crystal  symmetry  system  experimental value  theory  remark  result
orthorhombic Hf₂NbO₈Zr  Amm2  -  -  PBEsol  -  distance from zirconium to the furthest atom in its first coordination sphere 2.347 Å
trigonal F₆NaPdV  P31c  -  -  PBE+U  -  volume 13.3 Å^3/atom
2H-GaSb  -  -  GaSb (zincblende, F-43m): shear modulus 35.4 GPa (isotropic polycrystal average), Young's modulus 88 GPa (isotropic polycrystal average)  r2SCAN  -  modulus of rigidity (Hill average) 32.86 GPa; E_Hill 81.87 GPa; elastic constant C11 100.5 GPa; elastic constant C12 37.29 GPa; elastic constant C13 21.21 GPa
rhombohedral CGe₄Si₃Sn₂  R3m  -  -  PBE  doubtful: it includes the strain energy of another functional's geometry  heat of formation 0.41 eV atom⁻¹
B5N3As2  Imm2  -  -  PBEsol  -  volume 8.6 Å^3/atom
monoclinic HfPbSe₈Ta₂  Cm  -  -  PBE  -  volume 29.7 Å^3/atom
Sn3S4Se2  -  sheet, +1.5% biaxial strain in its plane  -  PBEsol  -  computed VBM–CBM gap 1.06 eV
orthorhombic MoNbSi₈W₂  Cmmm  (100) biaxial strain, ε = +1.5%  -  PBEsol  doubtful: the average over energy may be far from the value at the Fermi level itself, and can even change the other way  density of electronic states g(E) within roughly 0.4 eV on either side of the Fermi level 0.243 states/eV per atom
trigonal MoSe₃TaTe  P3m1  -  -  PBE  -  density of electronic states g(E) within roughly 0.2 eV on either side of the Fermi level 0.458 states/eV per atom
orthorhombic N₆TiZr₅  Pmmm  -  -  PET-OMat-S (machine-learned potential)  -  lowest optical phonon frequency at Γ (imaginary shown as negative) 116.7 cm-1
tetragonal AgCl₆Cs₂Ga  P4/mmm  -  -  SevenNet-0 (machine-learned potential)  -  volume 29.6 Å^3/atom
cubic MnS₂  Pa3̄  non-spin-polarized  -  PBEsol  -  volume 13.3 Å^3/atom
cubic Co₃NiSi₈  Pm3̄m  -  -  GFN1-xTB (tight binding)  -  volume 13.9 Å^3/atom
rhombohedral Al₇As₂P₃Sb₂  R3m  (0001) biaxial strain, ε = -3%  -  PBEsol  -  strain energy per atom 20.46 meV/atom; mean biaxial stress (tension positive) -4.345 GPa
orthorhombic CGeSi  Imm2  +2% equibiaxial strain in (001), other strain components zero  -  PBEsol  doubtful  strain energy per atom 9.728 meV/atom
rhombohedral As₅Ga₄In₃N₂  R3m  -  -  r2SCAN  -  heat of formation -0.18 eV atom⁻¹
rhombohedral LiNiSeTe  R3m  under 12 GPa pressure  -  PBEsol  -  density of electronic states g(E) within roughly 0.2 eV on either side of the Fermi level 0.459 states/eV per atom; ⟨vF⟩ 4.805 10⁵ m/s
hexagonal Ba₂Cl₂CsP  P6̄m2  -  -  LDA  -  heat of formation -1.82 eV atom⁻¹
orthorhombic GeSi  Pmna  (001) biaxial strain, ε = -2%  Si0.5Ge0.5 (diamond-type random alloy, Fd-3m): highest zone-centre phonon 490 cm⁻¹ (film, 300 K, Raman scattering)  PET-MAD-S 1.6 (machine-learned potential)  without LO-TO splitting  highest-frequency Γ mode without LO–TO splitting 502 cm-1
orthorhombic Ga₂Hg₂Mn  Fmmm  (001) biaxial strain, ε = -1.2%  -  PBEsol  not the ground state  density of electronic states g(E) within roughly 0.2 eV on either side of the Fermi level 0.526 states/eV per atom; degree of spin polarisation around EF -88.66 %; max. atomic spin moment ms 1.251 μ_B; strain energy per atom 3.472 meV/atom; mean biaxial stress (tension positive) -2.296 GPa
CdHfCl6  R-3m  -  -  HSE06@PBE  -  computed direct band gap 5.421 eV
ZrSiO4  F-43m  -  ZrSiO4 (body-centred tetragonal, I41/amd): band gap 6.5 eV (approximate experimental value)  GW (G0W0@PBE)  -  computed VBM–CBM gap 6.91 eV
trigonal Al₃As₂P  P3m1  -  -  HSE06  -  computed direct band gap 2.831 eV
rhombohedral NbP₂Ta  R3̄m  at the lattice parameters of TaNbAs₂  -  optB86b-vdW  -  density of electronic states g(E) within roughly 0.2 eV on either side of the Fermi level 0.894 states/eV per atom
cubic CsP₂Sb  Fd3̄m  -  -  PBE  -  density of electronic states g(E) within roughly 0.2 eV on either side of the Fermi level 0.954 states/eV per atom
SSeW  -  2D form, uniaxial Δa/a0 = -0.75%, with a the shortest lattice vector  -  PBEsol  doubtful  electron affinity (EA) 3.30 eV
orthorhombic BaO₉Ru₃Sr₂  Cmmm  -4.5% equibiaxial strain in (100), other strain components zero  -  SevenNet-l3i5 (machine-learned potential)  -  strain energy per atom 63.92 meV/atom; mean biaxial stress (tension positive) -19.01 GPa
Ir  -  -  C44 270 GPa (0 K)  PBE  -  elastic constant C44 259.1 GPa
tetragonal IrMn₃N  P4̄m2  -  -  PBEsol  -  density of electronic states g(E) within roughly 0.4 eV on either side of the Fermi level 0.662 states/eV per atom; max. atomic spin moment ms 2.365 μ_B
AuCu3-type YSn3  Pm-3m  -3.6% uniaxial strain along [111], other dimensions held  -  PBEsol  doubtful  density of electronic states g(E) within roughly 0.2 eV on either side of the Fermi level 0.470 states/eV per atom
rhombohedral Cl₆SiZn  R3̄  -  -  MACE-MPA-0 (machine-learned potential)  -  lowest optical phonon frequency at Γ (imaginary shown as negative) 38.53 cm-1
hexagonal BiCs₃  P6₃/mmc  -  -  PBEsol  -  heat of formation -0.32 eV atom⁻¹